First-principles data

Bi2CoFeO6 (space group R3) | HSE | formation enthalpy -1.25 eV atom⁻¹
CaAl2O4 (space group R3m) | r²SCAN | formation enthalpy -3.16 eV atom⁻¹ [experiment: CaAl2O4 (amorphous): formation enthalpy = -550 kcal/mol]
Ca2AlO4 (space group I4/mmm) | r²SCAN | formation enthalpy -2.96 eV atom⁻¹
Tl8Cd3Zn9Te16 (space group P1) | r²SCAN | formation enthalpy -0.46 eV atom⁻¹
Hf3TiNi4Ge4 (space group P-43m) | r²SCAN | formation enthalpy -0.78 eV atom⁻¹
Hf4ReRh2Ir (space group P4/mmm) | r²SCAN | formation enthalpy -0.86 eV atom⁻¹
ZrN (space group P6_3/mmc) | r²SCAN | formation enthalpy -1.81 eV atom⁻¹ [experiment: ZrN (Fm-3m): formation enthalpy = -372 kJ/mol (298 K)]
Zn6Sn5Sb12 (space group I-43m) | r²SCAN | formation enthalpy 0.01 eV atom⁻¹
In3Ga3As2P4 (space group I-42d) | r²SCAN | formation enthalpy -0.42 eV atom⁻¹
fluorite CaF2 | PBE0 | formation enthalpy -4.10 eV atom⁻¹ [experiment: formation enthalpy = -1219.6 kJ/mol]
CoPt2RhO5 (space group Imm2) | r2SCAN+U | formation enthalpy -0.74 eV atom⁻¹
HfSe (space group R-3m) | rev-vdW-DF2 | formation enthalpy -0.79 eV atom⁻¹